crystal; space group; case; method; remark; result; measured
HgZnCl4; -; sheet; DFT-LDA; -; ionization potential (IP) 7.7 eV; -
titanium dioxide (TiO2); P3_221, no. 154; +0.75% biaxial strain in the (0001) plane; DFT-LDA; -; hole effective mass mh* harmonically averaged over directions 1.978 m_0; unstrained TiO2 (anatase, I41/amd): hole mass = 0.8 m_e
manganese(II) chloride (MnCl2); P4_2/nmc, no. 137; on the lattice of ZnCl2; SevenNet-0+D3(BJ) (machine-learned potential); -; compression modulus 27 GPa; unstrained MnCl2 (R-3m): bulk modulus = 17.8 GPa
HfMo2; Fd-3m, no. 227; -0.5% uniaxial strain along [110]; SevenNet-0 (machine-learned potential); -; atomic volume 18 Å^3/atom; unstrained HfMo2 (Fd-3m): volume = 17.90 Å³/atom (diffraction)
KLaTi2O6; Pmm2; +1.2% uniaxial strain along [001]; PET-OMAD-S (machine-learned potential); -; atomic volume 12 Å^3/atom; -
CoCuSn2; Pnnm, no. 58; -; GGA-PBE; -; D(E) averaged from about 0.2 eV below to about 0.2 eV above EF 0.598 states/eV per atom; -
Hf2GeSiO8; Pmmm; -; GGA-PBE; -; "ρ 7.371 g/cm^3; mean distance to the closest neighbouring atom 1.948 Å; a 3.034 Å; b lattice parameter 6.574 Å; lattice parameter c 6.615 Å; ⟨d⟩ from the Hf site to its 6 NNs 2.041 Å"; -
CuAuO2; R-3m, no. 166; at 4 GPa; PET-OMat-S (machine-learned potential); -; atomic volume 12 Å^3/atom; -
Au; I4/mmm; -; r²SCAN; -; "D(E) averaged from about 0.2 eV below to about 0.2 eV above EF 0.269 states/eV per atom; mean Fermi velocity ⟨vF⟩ 14.56 10⁵ m/s"; -
Na2Be3S4; P-6m2, no. 187; +2.4% biaxial strain in the (0001) plane; GGA-PBEsol; -; "a 7.124 Å; lattice parameter c 4.227 Å; ρ 1.799 g/cm^3; mean distance to the closest neighbouring atom 2.240 Å; shortest S–neighbor distance in the first coordination shell 2.031 Å; maximum distance from S to its first-shell neighbors 2.077 Å"; -
SiGe7; Amm2, no. 38; -; r²SCAN; -; calculated minimum direct energy gap 0.490 eV; -
RbKCl2; P4/mmm; +0.5% uniaxial strain along [100]; GGA-PBE; -; "lowest zone-center optical phonon frequency (negative if imaginary) 49.54 cm^-1; average electronic part of the relative permittivity 2.276; n∞ (orientational average) 1.509"; -
Ge4Si3C; Cm; -3.6% biaxial strain in the (001) plane; r²SCAN; -; atomic volume 18 Å^3/atom; -
Au3Ag4In5; Cm; -0.75% biaxial strain in the (010) plane; r²SCAN; -; "a 9.498 Å; b lattice parameter 5.745 Å; lattice parameter c 9.452 Å; ρ 10.95 g/cm^3; mean distance to the closest neighbouring atom 2.796 Å; shortest Au–neighbor distance in the first coordination shell 2.721 Å"; -
SnPtS2Se2; Pm, no. 6; +1.2% uniaxial strain along [010]; PBE+D3(BJ); -; atomic volume 21 Å^3/atom; -
In6O; R-3m, no. 166; -; GGA-PBEsol; -; formation energy -0.1 eV per atom; -
Mo4S6TeSe; -; sheet, +3% biaxial strain in its plane; GFN1-xTB (tight binding); -; "strain energy 16.17 meV atom⁻¹; average in-plane stress (tensile positive) 2.622 N/m"; -
LaTaO4; P-4m2; -; GGA-PBEsol; -; calculated minimum direct energy gap 2.481 eV; -
Mg2TiSnO6; R3; -; GGA-PBE; -; calculated energy band gap 3.1 eV; -
Ba3TaTi2O9; P4/mmm, no. 123; -; r²SCAN; doubtful: it includes the strain energy of another functional's geometry; formation energy -3.4 eV per atom; -
LaY4P5; R-3m, no. 166; -; SevenNet-0 (machine-learned potential); without LO-TO splitting; top zone-centre optical mode 299 cm^-1; -
Mg3PAs; Pmm2, no. 25; +3% biaxial strain in the (010) plane; r²SCAN+D3(BJ); -; "strain energy 14.17 meV atom⁻¹; direction-averaged in-plane stress σip (positive for tension) 3.238 GPa"; -
Li2NbOsO6; R3; -; GGA-PBE; -; formation energy -1.9 eV per atom; -
Sc2InAlN4; P2/m; -; DFT-LDA; -; compression modulus 224 GPa; -